Calculated properties

Within PBE, rhombohedral scandium aluminate (ScAlO3) [R32, No. 155] (ε_[0001] = +1.5%, uniaxial) is found to have a computed band gap of 4.49 eV.
Within PBEsol, orthorhombic Mo1 W1 [Imma, No. 74] is found to have a density of states within about 0.2 eV of the Fermi level of 0.526 states/eV per atom.
monoclinic Mo1 O6 W1 [P2_1, No. 4] ((001) in-plane biaxial strain of +0.8%) was studied in PBEsol, where its lowest optical phonon at the zone centre (negative if imaginary) equals 16.29 cm⁻¹.
Within PBE, LiAgGeO3 [Pmm2] (-1% uniaxial strain along [001]) is found to have a volume of 13.9 Å³/atom.
Within PBE, Bi2FeScO6 [R3] is found to have a density of 7.520 g/cm³, a mean distance to the nearest neighbour of 2.071 Å, a lattice constant a of 5.712 Å, a lattice constant c of 14.41 Å and a mean distance from the Sc site to its 6 nearest neighbours of 2.140 Å.
tetragonal O2 Pb1 Se1 Ti1 [P4/mmm, No. 123] was studied in SevenNet-0 (machine-learned potential), where its shear modulus (Hill average) equals 51.53 GPa, its Young's modulus (Hill average) equals 134.9 GPa, its elastic constant C11 equals 250.1 GPa, its elastic constant C12 equals 139.7 GPa, its elastic constant C13 equals 51.24 GPa and its elastic constant C33 equals 147.9 GPa.
tetragonal Ge2 Pb1 Sn1 [P-4m2, No. 115] (ε_[100] = +0.75%, uniaxial) was studied in PBE+D3(BJ), where its density of states within about 0.2 eV of the Fermi level equals 0.134 states/eV per atom.
monoclinic iron palladium (FePd) [C2/m, No. 12] was studied in PET-OMat-S (machine-learned potential), where its bulk modulus equals 154 GPa.
spinel magnesium cobaltite was studied in PBE, where its density equals 5.023 g/cm³, its mean distance to the nearest neighbour equals 1.938 Å, its lattice constant a equals 8.170 Å and its mean distance from the Co site to its 6 nearest neighbours equals 1.932 Å. Measurements on it find a = 8.123 Å (spinel).
indium(III) phosphide (InP) (ε_[110] = +1.5%, uniaxial) was studied in LDA, where its volume equals 24.7 Å³/atom. When unstrained InP (F-43m) is measured, the volume is 25.41 Å³/atom (diffraction).
rhombohedral Hf1 O6 Sn1 Zn2 [R3, No. 146] ((10-10) in-plane biaxial strain of -1.6%) was studied in MACE-MPA-0 (machine-learned potential), where its energy relative to the unstrained cell equals 4.511 meV/atom and its mean in-plane stress, positive in tension equals -3.833 GPa.
δ-WN [P-6m2] (+2% biaxial strain in the (0001) plane) was studied in WC, where its computed band gap equals 0.00 eV.
A two-dimensional crystal of Al1 Cd1 In1 S4 was studied in PBE (remark: doubtful), where its hole mass (harmonic mean over directions) equals 0.742 m_e.
monoclinic C3 Hf8 N3 [C2/m, No. 12] was studied in PBEsol, where its energy of formation equals -1.29 eV/atom.
Within PBE, tetragonal Ca2 Co3 Sb4 [I4/mmm, No. 139] is found to have an energy of formation of -0.36 eV/atom.
rhombohedral Ge4 Se1 Sn1 Te4 [R3m, No. 160] ((0001) in-plane biaxial strain of +2.4%) was studied in rVV10, where its lattice constant c equals 54.11 Å, its density equals 5.533 g/cm³, its mean distance to the nearest neighbour equals 2.913 Å, its shortest distance from Se to its first shell of neighbours equals 2.900 Å, its longest distance from Se to its first shell of neighbours equals 3.218 Å and its strain normal to the (0001) plane equals -2.562 %.